When MgCaSi (Pnma) is measured, the volume is 22.93 Å³/atom (296 K, diffraction). MgCaSi (Pnma) was studied in optB88-vdW, where its volume equals 23 A^3/atom. In experiments on Sn (Fd-3m), the volume is 34.19 Å³/atom (diffraction). Within revPBE, alpha-Sn (Fd-3m) is found to have a volume of 38 A^3/atom. In the lab, BaGe2 (I41/amd) shows a volume of 27.76 Å³/atom (diffraction). Within DFT-PBE, ThSi2-type BaGe2 is found to have a volume of 29 A^3/atom. SnP2S6 (R3) was studied in PBE+D3, where its volume equals 22 A^3/atom. Experimentally, Ni2MnIn (Fm-3m) has a volume of 13.96 Å³/atom (diffraction). Ni2MnIn (Fm-3m) was studied in optB88-vdW, where its volume equals 14 A^3/atom. Mo2BC (Cmcm) was studied in RPBE, where its volume equals 11 A^3/atom. Within optB86b-vdW, defect chalcopyrite HgGa2Se4 (I-4) is found to have a volume of 26 A^3/atom. In the lab, ReK2H9 (P-62m) shows a volume of 12.30 Å³/atom (diffraction). Within DFT-PBEsol, ReK2H9 (P-62m) is found to have a volume of 12 A^3/atom.